Crystal  Symmetry  System  Method  Remark  Result  experiment
Fe₄UC₄  I4/m, tetragonal  -  PBEsol  -  DOS spin polarization near EF 28.53 %; largest local magnetic moment (spin contribution) 0.753 μB  -
TiInF6  R-3m  -  HSE06  -  formation enthalpy -2.9 eV per atom  -
ZrHfSr₂P₄  Imma, orthorhombic  -  r2SCAN  -  cell volume per atom 23 Å^3/atom  -
WGeSi₂O₈  P3, trigonal  -  PET-OMAD-S (machine-learned potential)  -  lowest zone-centre optic mode frequency (negative when imaginary) -68.86 cm⁻¹  -
Ni₂WTiSi₂  P2₁/m, monoclinic  at 2.5 gigapascals  PBEsol  -  cell volume per atom 12 Å^3/atom  -
Ga₅N₃P₂  R3m, rhombohedral  -  PET-OMAD-S (machine-learned potential)  -  cell volume per atom 15 Å^3/atom  -
magnesium orthosilicate  P-3m1, trigonal  (0001)-plane biaxial strain: -0.8%  rigid-ion Morse (force field)  -  total energy per atom referenced to zero strain 0.914 meV per atom; average of the two in-plane principal stresses (tension taken as positive) -1.731 GPa  -
BaCaZr2O6  Amm2  -  WC  -  CBM effective mass 0.70 m₀  -
Sn₄PbZnN₂  P-6m2, hexagonal  -  r2SCAN  doubtful: it includes the strain energy of another functional's geometry  formation enthalpy 0.4 eV per atom  -
HgSc2Zr  P4/mmm  -  SevenNet-l3i5 (machine-learned potential)  -  modulus of rigidity (Hill average) 17.61 GPa; Hill-averaged Young's modulus 47.75 GPa; C11 75.29 GPa; C12 38.13 GPa; C13 49.61 GPa; C33 71.57 GPa  -
MgSc2Ir  P4/mmm  -  r2SCAN  -  lattice constant a 3.139 Å; c-axis length 8.305 Å; ρ 6.220 g/cc; mean nearest-neighbor separation 2.865 Å; shortest Ir–neighbor distance in the first coordination shell 2.774 Å; maximum first-shell bond length around iridium 2.774 Å  -
alpha-cristobalite germanium dioxide  -  ε = -2.4% along [110], all other strain components zero  B3PW91  -  calculated band-gap energy 5.6 eV  unstrained GeO2 (rutile, P42/mnm): band gap = 4.68 eV (10 K, optical absorption)